Simulation summary

compound; symmetry; system; theory; remark; result; expt.
RbSr2Nb3O10; P4/mbm; -; r²SCAN; -; atomic volume 14.6 Å^3/atom; RbSr2Nb3O10 (P4/mmm): volume 14.48 Å³/atom (diffraction)
Cs2PbBi2; Ibam; -; r2SCAN+rVV10; -; atomic volume 50.2 Å^3/atom; -
K2Pb2Te3; Pnma; -; r2SCAN+rVV10; -; ΔHf -0.78 eV atom⁻¹; -
GeSi2S6; C2/c; -; r2SCAN+rVV10; -; ΔHf -0.58 eV atom⁻¹; -
SrEr2Se4; Pnma; -; r2SCAN+rVV10; -; "G 32 GPa; Young's modulus E 81 GPa"; -
Ti3NbN4; Pm-3m; single copper impurity atom; r²SCAN; -; "solution energy of Cu relative to its pure element 1.20 eV; enthalpy of solution of Cu at saturation 1.20 eV; Cu solute misfit volume ΔV -1.9 Å3; enthalpy of solution at saturation relative to that from the pure element 0.00 eV"; -
NiZn3; I4/mmm; (112) face; PET-MAD, on structures that it relaxed and DFT didn't; on (112), with the saddle 0.21 eV below the gas; energy barrier for dissociating gaseous H2 on the surface from a machine learning force field (MLFF), with structures optimised by the same model 0.00 eV; -
Ba2NF; R-3m; -; r²SCAN; -; "G 25 GPa; Young's modulus E 65 GPa"; -